DFT results

Formula & Symmetry & System & Theory & Remark & Result & measured \\
\hline
MoAsBr & R3m, no. 160 & - & GW (G0W0 from PBE) & - & theoretical Eg (direct) 1.170 eV & - \\
VTaO₅ & Pmn2₁, no. 31 & +1.6% biaxial strain parallel to (010), zero out-of-plane strain & PET-OMAD-S+D3(BJ) (machine-learned potential) & - & strain energy Es 8.223 meV per atom; average in-plane normal stress (+ tensile, − compressive) 6.199 GPa & - \\
In₆P₅As & C222, no. 21 & (001) biaxial strain, ε = -0.8% & PET-MAD-S 1.6 (machine-learned potential) & - & wavenumber of the lowest-lying optical phonon at the Brillouin zone centre (negative if imaginary) 59.90 cm^-1 & - \\
ordered NaBr₀.₇₅Cl₀.₂₅ & Pm3̄m, no. 221 & 1.5 GPa & hybrid DFT (HSE06) & - & theoretical Eg (direct) 5.714 eV & - \\
AlB2-type YB₂ & - & - & DFT (PBEsol) & - & lattice constant a 3.272 Å; lattice parameter c 3.818 Å; D_calc 5.185 g cm⁻³; mean nearest-neighbour distance 2.155 Å; shortest bond length from B to its first coordination sphere 1.889 Å; longest B–X distance (X = first-shell neighbor) 1.889 Å & a = 3.298 Å (AlB2 type), density 5.07 g/cm³ (AlB2 type, X-ray density) \\
Ni & - & ferromagnetic (001) sheets with alternating magnetization & WC & - & highest spin moment of any atom 0.031 Bohr magnetons & Ni (Fm-3m): ordered moment 0.62 μB (for Ni, neutron scattering) \\
MgCdAl4O8 & F-43m & - & DFT (PBE) & - & average electron effective mass 0.33 m_0 & - \\
Pt₂SnS₃Se₃ & P3m1, no. 156 & +0.75% uniaxial deformation along [112̄0] & r2SCAN+D3(BJ) & - & strain energy Es 0.528 meV per atom; stress along the uniaxial loading direction (positive for tension) 1.065 GPa & - \\
β-tridymite SiO₂ & - & 4 GPa & MACE-MPA-0 (machine-learned potential) & - & volume 17 Å3/atom & SiO2 (P63/mmc) at ambient pressure: volume 15.23 Å³/atom (diffraction) \\
NiTi₂ & Fd3̄m, no. 227 & 4.5 GPa & DFT (PBE) & doubtful: the average over energy may be far from the value at the Fermi level itself, and can even change the other way & N(E) within ~0.4 eV of EF 1.434 states/eV per atom & - \\
Ru₂SnPb₃O₉ & P4/mmm, no. 123 & - & DFT (PBEsol) & - & net spin moment 0.2 Bohr magnetons per atom & - \\
wurtzite CuCl & P63mc & +1.6% uniaxial strain along [1-100] & DFT (PBE) & - & wavenumber of the lowest-lying optical phonon at the Brillouin zone centre (negative if imaginary) 34.90 cm^-1 & - \\
zircon (ZrSiO₄) & - & (001) biaxial strain, ε = +1.5% & revPBE & - & theoretical bandgap energy 4.6 eV & unstrained ZrSiO4 (I41/amd): band gap 7.1 eV (estimate from synchrotron-excited luminescence spectra) \\
layered hexagonal AlN & - & - & DFT (r2SCAN) & - & wavenumber of the lowest-lying optical phonon at the Brillouin zone centre (negative if imaginary) 258.6 cm^-1; relative permittivity εr (electronic contribution, averaged over directions) 4.303; isotropically averaged refractive index n(λ → ∞) 2.074; birefringence (ne − no) 0.094 & AlN (P63mc): electronic permittivity 4.6, refractive index 2.1 (infrared) \\
ZnCd3Se4 & I-42m & -2.4% uniaxial strain along [110], other dimensions held & PBE+D3(BJ) & - & mean nearest-neighbour distance 2.609 Å; shortest bond length from Zn to its first coordination sphere 2.543 Å; longest Zn–X distance (X = first-shell neighbor) 2.557 Å & - \\
ZnO & - & - & Tersoff (force field) & - & compression modulus 146 GPa & bulk modulus 141.4 GPa \\